| Crystal | Space group | Case | Functional | Remark | Result | experimental value |
|---|---|---|---|---|---|---|
| WCr2B3 | Amm2 | -1% biaxial strain in the (001) plane | PET-OMat-S (machine-learned potential) | - | average volume per atom 9.0 A^3/atom | - |
| cristobalite-type BPO4 | I-4 | - | BLYP | - | effective mass of electrons 0.59 m₀ | - |
| ZnNb$_3$ | No. 25 | - | SevenNet-l3i5 (machine-learned potential) | - | average volume per atom 17.7 A^3/atom | - |
| GeSi$_{11}$ | No. 5 | shear strain of +0.75% between the [100] and [010] directions | PET-OMAD-S (machine-learned potential) | - | ΔE vs. the undeformed cell 0.241 meV/atom; shear stress component 0.486 GPa | - |
| Ge2SSe | - | sheet, +2.4% biaxial strain in its plane | GGA-PBEsol | - | VBM depth below vacuum 4.79 eV | - |
| Nb$_2$TaP$_3$ | No. 156 | - | GGA-PBE | - | DOS near E$_F$ (about ±0.4 eV) 0.534 states/eV per atom | - |
| PdCo$_2$ | No. 164 | - | GGA-PBEsol | - | average volume per atom 12.0 A^3/atom | - |
| Ta$_5$ZrC$_6$ | No. 164 | - | PET-OMAD-S (machine-learned potential) | without LO-TO splitting | highest-frequency Γ mode without LO–TO splitting 700 1/cm | - |
| B1 NaH | - | (001) plane strained biaxially by -2.25% | PET-OMAD-S (machine-learned potential) | - | ΔE vs. the undeformed cell 2.313 meV/atom; mean in-plane stress σ$_∥$ (positive = tensile) -1.248 GPa | - |
| 1T-HfSe$_2$ | - | (0001) plane strained biaxially by +1.5% | PBE+D3(BJ) | - | effective mass of electrons 0.47 m₀ | - |
| TiSi | No. 225 | - | SCAN | - | E$_{form}$ -0.45 eV atom⁻¹ | TiSi (Pnma): formation enthalpy -145 kJ/mol (direct reaction calorimetry) |
| WTiO$_5$ | No. 6 | (001) plane strained biaxially by +1% | optB88-vdW | doubtful | effective mass of electrons 0.74 m₀ | - |
| NiCsAs$_2$Te$_7$ | No. 5 | - | GGA-PBE | - | DOS near E$_F$ (about ±0.4 eV) 0.505 states/eV per atom | - |
| AgHgPd$_2$ | No. 12 | (010) plane strained biaxially by -2% | r2SCAN meta-GGA | - | average volume per atom 16.7 A^3/atom | - |
| calomel (HgCl) | - | - | r2SCAN+D3(BJ) | - | average volume per atom 27.2 A^3/atom | volume 27.35 Å³/atom (diffraction) |
| Ga$_2$BAs$_3$ | No. 156 | under biaxial strain of +2% in the (0001) plane, other dimensions fixed | GGA-PBE | - | minimum optical phonon frequency ω$_{min}$ at the Γ point (imaginary modes negative) 56.91 1/cm | - |
| SnZnAg$_6$ | No. 25 | - | PET-MAD-S 1.6 (machine-learned potential) | - | E$_{form}$ 0.01 eV atom⁻¹ | - |
| TiZrBa$_2$O$_6$ | No. 225 | - | BLYP | - | minimum optical phonon frequency ω$_{min}$ at the Γ point (imaginary modes negative) -67.01 1/cm | - |
| orthorhombic PVO$_4$ | No. 63 | - | PBEsol0 | not the ground state | net magnetization 0.33 Bohr magnetons per atom | - |
| ZnSnPCl | - | sheet | r2SCAN meta-GGA | - | calculated band gap E$_g$ 0.56 eV | - |
| In2Ga2SeTe3 | Fmm2 | +1.2% biaxial strain in the (001) plane | r2SCAN+rVV10 | doubtful: so small a gap may close between the k-points | calculated band gap E$_g$ 0.09 eV | - |
| Ga$_4$PAsSb$_2$ | No. 1 | - | GGA-PBE | - | average volume per atom 26.0 A^3/atom | - |
| CrTmTeO$_6$ | No. 163 | - | PBE+U | - | E$_{form}$ -2.55 eV atom⁻¹ | - |
| SnGe | I-4m2 | - | DFT-LDA | - | DOS near E$_F$ (about ±0.2 eV) 0.124 states/eV per atom | - |